{"compound": "NaTe2O6", "space_group": "P2", "method": "r²SCAN", "total magnetic moment per atom [μB/atom]": 0.0}
{"compound": "cubic lead titanate", "method": "r²SCAN", "electron effective mass m* [m₀]": 0.75}
{"compound": "OsBeGe", "space_group": "I4mm", "system": "element: Ge", "method": "a learned potential, harmonic, on a structure that the potential relaxed and DFT didn't", "lowest zone-center optical phonon frequency (MLIP, imaginary shown as negative) [cm^-1]": 183, "MLIP highest zone-center phonon frequency without the non-analytical correction [cm^-1]": 489, "minimum phonon frequency over cell-doubling q-points with a machine-learned interatomic potential (negative values denote imaginary frequencies) [cm^-1]": 118, "most negative phonon frequency (MLIP, 0 if no imaginary modes) [cm^-1]": 0, "maximum phonon frequency (machine-learning potential) [cm^-1]": 506, "mean phonon frequency ⟨ω⟩ (MLIP) [cm^-1]": 270}
{"compound": "TcIr3", "space_group": "P63/mmc", "method": "r²SCAN", "ΔHf [eV per atom]": -0.2}
{"compound": "YbAuCd", "space_group": "P-62m", "method": "r²SCAN", "total magnetic moment per atom [μB/atom]": 0.0}
{"compound": "lead bromide (PbBr2)", "space_group": "Fm-3m", "method": "DD-RSH-CAM with spin-orbit coupling", "calculated DD-RSH-CAM minimum direct gap minus fundamental gap [eV]": 0.81}
{"compound": "Sr4AlGe3", "space_group": "Pmm2", "method": "phonons alone in r2SCAN, at 300 K", "mean free path of conduction electrons at 300 K with the r2SCAN meta-GGA [nm]": 10.6}
{"compound": "K3VTe2S2", "space_group": "Fmm2", "method": "r2SCAN+rVV10", "total magnetic moment per atom [μB/atom]": 0.0}
{"compound": "Sr3CrN3", "space_group": "P63/m", "method": "r²SCAN", "ΔHf [eV per atom]": -1.0}
{"compound": "Rb2AuP", "space_group": "Cmcm", "method": "r2SCAN+rVV10", "min ω_opt(Γ) [cm^-1]": 47, "highest zone-centre phonon wavenumber with the longitudinal-optical (LO) correction [cm^-1]": 313}
{"compound": "La4NpS5", "space_group": "I4/m", "method": "r²SCAN", "ΔHf [eV per atom]": -2.4}
{"compound": "RbYS2", "space_group": "R-3m", "method": "HSE06", "calculated bandgap [eV]": 3.3, "experimental value": "RbYS2 (R-3m): band gap = 4.04 eV (doped, band edge in photoluminescence excitation)"}
{"compound": "CsCaAuHg3", "space_group": "P3m1", "method": "r²SCAN", "ΔHf [eV per atom]": -0.4}
{"compound": "PbZn17Sn2S17", "space_group": "P3m1", "method": "r²SCAN", "mean atomic volume [Å^3/atom]": 21}
{"compound": "SrSeBr", "space_group": "P21/c", "system": "gap: HSE06, wavelength: 589, thickness: 500", "method": "r2SCAN with independent particles and HSE06's gap", "independent-particle electronic dielectric constant": 5.27}
{"compound": "CdVO3Cl", "space_group": "Pnma", "method": "r²SCAN", "ΔHf [eV per atom]": -2.1}
{"compound": "SrAcAlO4", "space_group": "Cmcm", "method": "r²SCAN", "total magnetic moment per atom [μB/atom]": 0.0}
{"compound": "Ga3AsO6", "space_group": "P-3", "method": "r2SCAN+D4", "density [g/cm^3]": 5.57, "formation energy ΔEcp relative to the most competing phases [meV/atom]": 33}
{"compound": "L-antimony(III) oxyfluoride", "space_group": "Pnma", "method": "r2SCAN+rVV10", "density [g/cm^3]": 5.38, "cohesive energy (E_coh) [eV per atom]": 4.12}
{"compound": "Ta2ReTc", "space_group": "Fm-3m", "method": "phonons alone in r2SCAN, at 300 K", "electron mean free path at 300 K [nm]": 48.8}
{"compound": "vacancy-ordered double perovskite rubidium hexaiodotellurate", "space_group": "P4/mnc", "method": "r2SCAN+rVV10", "density [g/cm^3]": 4.59, "formation energy ΔEcp relative to the most competing phases [meV/atom]": -54, "cohesive energy (E_coh) [eV per atom]": 2.32}
{"compound": "NaAlSiS4", "space_group": "I-4", "method": "r²SCAN", "ΔHf [eV per atom]": -1.1}
{"compound": "SrRh2P2", "space_group": "I4/mmm", "method": "the learned potential PET-MAD, at its own relaxed structure and not DFT's", "V0 (MLIP-relaxed structure) [Å^3/atom]": 18.79, "E_f (MLIP energies, MLIP-relaxed geometries) [eV per atom]": -1.060, "formation energy with respect to competing phases, with relaxations and energies from the same ML interatomic potential [meV/atom]": 40}
{"compound": "PdIrO4", "space_group": "P2/m", "method": "r²SCAN", "maximum atomic magnetic moment μ_max [Bohr magnetons]": 0.43, "magnetization [T]": 0.00, "magnitude of the spin polarization at the Fermi level [%]": 0.0, "energy change from FM to the most stable non-FM ordering [meV per magnetic atom]": -33}